DFT (LDA) run on Ag3ZnIn2 [P4/mmm] finished: volume per atom = 17.8 Å³ per atom
DFT (r2SCAN) run on tetragonal HfSnO4 [I-4m2], (110)-plane biaxial strain: -0.8% finished: volume per atom = 13.7 Å³ per atom
SCAN+rVV10 run on tetragonal NaAlPo2 [I4/mcm] finished: volume per atom = 30.3 Å³ per atom
HISS run on orthorhombic Al3BAs2P2 [Fmm2] finished: volume per atom = 18.9 Å³ per atom
DFT (r2SCAN) run on tetragonal CsAuC2 [P4/mmm] finished: volume per atom = 29.8 Å³ per atom
PET-OMat-S (machine-learned potential) run on rhombohedral perovskite KNbO3, (10-10)-plane biaxial strain: +1% finished: volume per atom = 13.8 Å³ per atom; vs measured: unstrained KNbO3 (P4mm): volume = 12.98 Å³/atom (diffraction)
r2SCAN+D3(BJ)-ATM run on rhombohedral CuVN2 [R-3m] finished: volume per atom = 9.0 Å³ per atom
DFT-PBEsol run on trigonal NbTiMo4 [P3m1] finished: volume per atom = 15.6 Å³ per atom